NiCdO<sub>2</sub> in R-3m, No. 166
functional: DFT (PBEsol)
lattice constant a: 3.121 Å
lattice constant c: 15.41 Å
density: 7.782 g/cm³
mean distance to the nearest neighbour: 2.160 Å

α-LiFeO2-type InLiO<sub>2</sub>, biaxially strained by +2.4% in the (001) plane
functional: DFT (PBEsol)
lattice constant a: 4.443 Å
lattice constant c: 8.967 Å
density: 5.769 g/cm³
mean distance to the nearest neighbour: 2.166 Å
shortest distance from O to its first shell of neighbours: 2.146 Å
longest distance from O to its first shell of neighbours: 2.224 Å
measured: unstrained InLiO2 (I41/amd): a = 4.312, c = 9.342 Å (single crystal, diffraction)

BaO<sub>2</sub> in Pnma, No. 62
functional: r2SCAN meta-GGA
lattice constant a: 8.601 Å
lattice constant b: 5.367 Å
lattice constant c: 4.331 Å
density: 5.626 g/cm³
mean distance to the nearest neighbour: 1.813 Å
shortest distance from O to its first shell of neighbours: 1.468 Å
measured: BaO2 (tetragonal, I4/mmm): density 5.43 g/cm³

Zn<sub>2</sub>CdMgS<sub>4</sub> in P3m1, No. 156
functional: DFT (PBE)
lattice constant a: 3.977 Å
lattice constant c: 13.06 Å
density: 3.673 g/cm³
mean distance to the nearest neighbour: 2.399 Å

Pb<sub>2</sub>Cs<sub>2</sub>Cl<sub>3</sub>Br<sub>3</sub> in Cm, No. 8, biaxially strained by -0.8% in the (100) plane
functional: DFT-LDA
lattice constant a: 8.160 Å
lattice constant b: 7.888 Å
lattice constant c: 11.24 Å
density: 4.713 g/cm³
mean distance to the nearest neighbour: 2.975 Å
shortest distance from Cl to its first shell of neighbours: 2.744 Å

Bi<sub>2</sub>Te<sub>3</sub> in R-3m, No. 166
functional: PBE+D3(BJ)
lattice constant a: 4.387 Å
lattice constant c: 30.28 Å
density: 7.905 g/cm³
mean distance to the nearest neighbour: 3.103 Å
shortest distance from Te to its first shell of neighbours: 3.069 Å
longest distance from Te to its first shell of neighbours: 3.242 Å
measured: a = 4.383, c = 30.487 Å (293 K, maximum-melting composition, slightly Bi-rich), density 7.7 g/cm³ (tetradymite)

GeBiSb<sub>3</sub>Te<sub>7</sub> in P3m1, No. 156, biaxially strained by -3% in the (11-20) plane
functional: rev-vdW-DF2
lattice constant a: 4.250 Å
lattice constant c: 23.04 Å
density: 6.933 g/cm³
mean distance to the nearest neighbour: 2.986 Å
shortest distance from Bi to its first shell of neighbours: 3.030 Å
longest distance from Bi to its first shell of neighbours: 3.248 Å

Pb2GeSn in P3m1, at 3 GPa
functional: r2SCAN meta-GGA
lattice constant a: 4.452 Å
lattice constant c: 15.26 Å
density: 7.681 g/cm³
mean distance to the nearest neighbour: 2.746 Å
shortest distance from Pb to its first shell of neighbours: 2.707 Å
longest distance from Pb to its first shell of neighbours: 2.910 Å